Simulation summary

## In4Al2SbAs5 [P3m1, #156]
r2SCAN meta-GGA results
cell volume per atom: 27.6 Å³ per atom

## CsNa2VO4 [I-42m]
HSE06 hybrid DFT results
cell volume per atom: 17.0 Å³ per atom

## LiBi [P6_3/mmc, #194]
DFT-LDA results
cell volume per atom: 21.7 Å³ per atom

## Ba2SrCu3As3 [R32]
r2SCAN meta-GGA results
cell volume per atom: 24.2 Å³ per atom

## Cu4Si2TeSe5 [Cm, #8]
PET-MAD-S 1.6 (machine-learned potential) results
cell volume per atom: 21.6 Å³ per atom

## VMo2C2 [R-3m, #166]
HSE06 hybrid DFT results
cell volume per atom: 10.8 Å³ per atom

## YPb3 [Pm-3m, #221]
WC results
cell volume per atom: 27.7 Å³ per atom
expt.: volume 28.05 Å³/atom (diffraction)

## Ag7Zn3 [C2/m, #12]
r2SCAN meta-GGA results
cell volume per atom: 16.3 Å³ per atom

## Mg3Sn3Se2Te4 [C2/m, #12], +2% uniaxial deformation along [001]
DFT (PBEsol) results
cell volume per atom: 27.3 Å³ per atom

## Ta2Co [I4/mcm], +1% biaxial strain in the (110) plane
DFT (PBEsol) results
cell volume per atom: 15.2 Å³ per atom
expt.: unstrained Ta2Co (I4/mcm): volume 15.49 Å³/atom (diffraction)

## NiPdCu4Zn6 [I4/mmm, #139]
HISS results
cell volume per atom: 12.9 Å³ per atom

## InCrFCl2 [P4/mmm, #123], parallel (FM) spin order
DFT (PBEsol) results
cell volume per atom: 20.0 Å³ per atom

## Ca2NiO3Br [P4/nmm]
r2SCAN+D3(BJ) results
cell volume per atom: 14.6 Å³ per atom

## Mg3Nb6O11 [P-3m1, #164], (0001) plane strained biaxially by -0.75%
HSE06 hybrid DFT results
cell volume per atom: 11.6 Å³ per atom
expt.: unstrained Mg3Nb6O11 (P-3m1): volume 11.80 Å³/atom (diffraction)

## Pd2CuGa [P4/mmm, #123]
WC results
cell volume per atom: 13.7 Å³ per atom

## Mg2Y3Al [P-3m1]
HSE06 hybrid DFT results
cell volume per atom: 25.9 Å³ per atom

## KCs3I4 [Cmmm, #65]
HSE06 hybrid DFT results
cell volume per atom: 56.3 Å³ per atom

## MgInSnSb [P4mm, #99]
BLYP results
cell volume per atom: 29.8 Å³ per atom

## Ne (neon) [Fm-3m, #225]
rVV10 results
remark: doubtful: two programs disagree under rVV10
cell volume per atom: 18.5 Å³ per atom

## AgSnGaF6 [P3, #143], (0001) plane strained biaxially by +1.5%
rev-vdW-DF2 results
cell volume per atom: 14.0 Å³ per atom

## Co2In [P6_3/mmc, #194]
OFR2 results
cell volume per atom: 13.6 Å³ per atom

## LaGdH2I4 [C2/m]
rVV10 results
cell volume per atom: 28.8 Å³ per atom

## Ni3Au2Zn3 [P-4m2, #115], +1.5% uniaxial deformation along [001]
CHGNet 0.3.0 (machine-learned potential) results
cell volume per atom: 13.9 Å³ per atom

## Cd3Hg2Zn3S8 [P3m1, #156], -1% uniaxial deformation along [0001]
PET-MAD-S 1.6+D3(BJ) (machine-learned potential) results
cell volume per atom: 22.9 Å³ per atom